Calculated properties

(1 0 0) tetragonal double perovskite barium yttrium tantalate surface, 5.9 Å film
functional: HSE06
calculated E_gap: 4.58 eV
lab value: bulk Ba2YTaO6 (Fm-3m): band gap 4.6 eV (powder, diffuse reflectance)

eldfellite (FeNaO8S2), neutral H(i), 36-atom cell
functional: PBEsol
remark: not the ground state
net magnetic moment of the simulation cell (spin only): 14 μ_B
maximum local spin moment: 3.789 μ_B

CsF6GaSn [P1], neutral Ga(i), 27-atom cell, from the pure elements
functional: r2SCAN
remark: doubtful: it includes the strain energy of another functional's geometry
formation energy E_f: 1.96 eV

(0 1 0) double perovskite calcium magnesium tungstate surface, 8.3 Å film
functional: HISS+SOC
E_vac − E_VBM: 7.04 eV